Computed values

With SCAN, we obtain for zinc-blende GaP (F4̄3m) a volume of 20.3 Å³ per atom. In experiments on GaP (F-43m), the volume is 20.24 Å³/atom (diffraction).